Simulation summary

When L10 CuNi (space group P4/mmm) is calculated with DFT (PBEsol), the phonon resistivity ρph perpendicular to c at T = 300 K is 3.968 micro-ohm cm, the phonon-induced electrical resistivity in the c direction at 300 K is 4.276 micro-ohm cm, the electron-phonon coupling constant λ is 0.124 and the average distance an electron travels between collisions at 300 K is 18.97 nm.
We ran revPBE on fcc Li and found that its DOS within ~0.2 eV of EF is 0.499 states/eV per atom and its Fermi-surface average of vF is 8.051 10⁵ m/s.
When Si2N2O (space group Cmc21) (at 6 GPa) is calculated with GW (G₀W₀@PBE), the theoretical Eg is 7.5 eV.
When 3C-Ag (at a pressure of 20 GPa) is calculated with MACE-MPA-0 (machine-learned potential), the average volume per atom is 16 A^3/atom. In experiments on Ag (Fm-3m) at ambient pressure, the volume is 17.05 Å³/atom (293 K, diffraction).
When luzonite Ga3AlAs4 (space group P-43m) is calculated with DFT (PBEsol), the mh* (harmonic average over directions) is 0.114 m₀.
We ran MS2 on AlBN₂ (space group R3m) (+3% (0001) biaxial strain, out-of-plane dimension fixed) and found that its mh* (harmonic average over directions) is 0.704 m₀, its strain energy is 27.29 meV per atom and its average in-plane normal stress (+ tensile, − compressive) is 17.04 GPa.
When MgO (space group Fm3̄m) (at a pressure of 3 GPa) is calculated with PBE+D2, the average volume per atom is 9 A^3/atom. In the lab, MgO (Fm-3m) at ambient pressure shows a volume of 9.35 Å³/atom (300 K, diffraction).
When YCdGe (space group P63/mmc) is calculated with DFT (PBEsol), the ΔHf is -0.5 eV/atom.
When TaVCO (space group P6̄m2) (same cell size and shape as VTaCN) is calculated with RPBE, the theoretical Eg is 0.0 eV.
We ran DFT (r2SCAN) on CaHg2 (space group P6/mmm) and found that its DOS within ~0.2 eV of EF is 0.450 states/eV per atom and its Fermi-surface average of vF is 6.496 10⁵ m/s.
When RuAgRh2 (space group P3m1) is calculated with DFT (r2SCAN), the DOS within ~0.2 eV of EF is 1.310 states/eV per atom, the Fermi-surface average of vF is 3.072 10⁵ m/s, the shear modulus (VRH average) is 76.56 GPa, the Young's modulus E in the Hill approximation is 205.6 GPa, the elastic constant C11 is 377.6 GPa and the elastic constant C12 is 156.4 GPa.
When CdAs₂ (space group I4₁22) (under biaxial strain of -0.8% in the (001) plane) is calculated with PET-OMat-S (machine-learned potential), the strain energy is 0.443 meV per atom and the average in-plane normal stress (+ tensile, − compressive) is -0.340 GPa.
We ran vdW-DF2 on GaRhRuNb (space group P4mm) and found that its DOS within ~0.2 eV of EF is 0.707 states/eV per atom and its Fermi-surface average of vF is 3.724 10⁵ m/s.
We ran DFT (r2SCAN) on CaC₂ (space group I4/mmm) (under biaxial strain of +2.4% in the (100) plane) and found that its wavenumber of the lowest-lying optical phonon at the Brillouin zone centre (negative if imaginary) is 228.1 cm⁻¹.
When NaNCSe (space group R3m) is calculated with DFT (PBEsol), the crystal density is 2.462 g cm⁻³, the mean NN distance is 1.691 Å, the length of lattice vector a is 4.207 Å, the unit-cell parameter c is 16.90 Å and the average distance from the Se site to its first coordination shell is 1.765 Å.
We ran SevenNet-0 (machine-learned potential) on VTa₂CN₂ (space group P3m1) and found that its ΔHf is -0.7 eV/atom.
We ran PET-OMAD-S (machine-learned potential) on AuRbTe (space group P6₃/mmc) and found that its elastic constant C44 is 10.85 GPa, its ν_VRH is 0.278, its isotropic aggregate VP is 2.740 km s⁻¹, its transverse acoustic velocity vT in polycrystalline form is 1.519 km s⁻¹ and its Debye temperature from elastic constants is 157.0 K.
We ran PET-OMAD-S (machine-learned potential) on ScAlN2 (space group P3m1) (+2.4% biaxial strain in the (0001) plane) and found that its strain energy is 6.974 meV per atom and its average in-plane normal stress (+ tensile, − compressive) is 2.807 GPa.
We ran PET-MAD-S 1.6 (machine-learned potential) on NaCl-type SrTe (at a pressure of 1 GPa) and found that its average lattice thermal conductivity at 300 K is 11.22 W/(m K) and its orientation-averaged phonon thermal conductivity at 300 K for isotopically pure material is 11.58 W/(m K).
We ran DFT (PBEsol) on GaScYN₃ (space group P3m1) and found that its ΔHf is -1.3 eV/atom.
When SrZn5 (space group P6/mmm) is calculated with WC, the DOS within ~0.2 eV of EF is 0.375 states/eV per atom.
We ran LDA+SOC on L12 Pd₃La and found that its ΔHf is -0.8 eV/atom.
We ran revTPSS on HgAs₂O₆ (space group P3̄1m) and found that its ΔHf is -1.0 eV/atom.
We ran DFT (PBEsol) on NiScSb (space group F4̄3m) (same cell size and shape as LuNiSb) and found that its mean NN distance is 2.678 Å and its avg. NN distance at the Sc site (4 neighbors) is 2.678 Å.